{"formula": "PbSrRu2O6", "sg": "Fm-3m", "case": "at 6 GPa", "xc": "DFT (PBEsol)", "cell volume per atom [A^3/atom]": 12}
{"formula": "GaB3N3Sb", "sg": "Pmm2", "xc": "vdW-DF-C09", "cell volume per atom [A^3/atom]": 18}
{"formula": "AlCo2Mo", "sg": "P4/mmm, #123", "xc": "SevenNet-l3i5 (machine-learned potential)", "cell volume per atom [A^3/atom]": 12}
{"formula": "magnesium metatitanate", "sg": "R-3c, #167", "xc": "rigid-ion Morse (force field)", "cell volume per atom [A^3/atom]": 10, "observed": "MgTiO3 (R-3): volume 10.25 Å³/atom (diffraction)"}
{"formula": "Cu6MgZn", "sg": "P4/mmm, #123", "case": "biaxially strained by -0.8% in the (110) plane", "xc": "r2SCAN meta-GGA", "cell volume per atom [A^3/atom]": 12}
{"formula": "Fe2Ni5Pt", "sg": "Pmmm, #47", "case": "biaxially strained by -2% in the (001) plane", "xc": "PET-OMat-S (machine-learned potential)", "cell volume per atom [A^3/atom]": 11}
{"formula": "PdPtSi4Ti2", "sg": "Pm, #6", "xc": "DFT (PBE)", "cell volume per atom [A^3/atom]": 15}
{"formula": "AlIn5N6", "sg": "P3m1, #156", "case": "biaxially strained by -1.5% in the (0001) plane", "xc": "PET-MAD-S 1.6 (machine-learned potential)", "cell volume per atom [A^3/atom]": 14}
{"formula": "BaCd2MgO4", "sg": "P4/mmm, #123", "xc": "DFT (PBE)", "cell volume per atom [A^3/atom]": 16}
{"formula": "Sr2CoTeO6", "sg": "I4/m", "xc": "DFT (PBEsol)", "cell volume per atom [A^3/atom]": 12}
{"formula": "IrCuAl2", "sg": "P4mm", "xc": "PET-OMat-S (machine-learned potential)", "cell volume per atom [A^3/atom]": 14}
{"formula": "C3Ge2Si5", "sg": "R3m, #160", "xc": "DFT (PBEsol)", "cell volume per atom [A^3/atom]": 14}
{"formula": "BaCrSb2", "sg": "I4/mmm", "case": "-0.8% uniaxial strain along [001]", "xc": "DFT (PBEsol)", "cell volume per atom [A^3/atom]": 29}
{"formula": "SrCo3O4", "sg": "Pm-3m", "xc": "PET-OMat-S (machine-learned potential)", "cell volume per atom [A^3/atom]": 12}
{"formula": "CdI2-type ferrous bromide", "case": "+0.5% [11-20] uniaxial strain", "xc": "rev-vdW-DF2", "cell volume per atom [A^3/atom]": 24, "observed": "unstrained FeBr2 (P-3m1): volume 25.63 Å³/atom (293 K, diffraction)"}
{"formula": "La2AsF2Cl", "sg": "P4mm", "xc": "r2SCAN meta-GGA", "cell volume per atom [A^3/atom]": 20}